Calculated properties

1. 211 MAX phase AlV₂C, -1.5% biaxial strain in (10-10), no Poisson relaxation: DFT (PBEsol) bulk resistivity at room temperature 14.6 micro-ohm cm; vs lab value: unstrained AlV2C (P63/mmc): resistivity = 80 μΩ cm (polycrystal, 295 K, four-probe)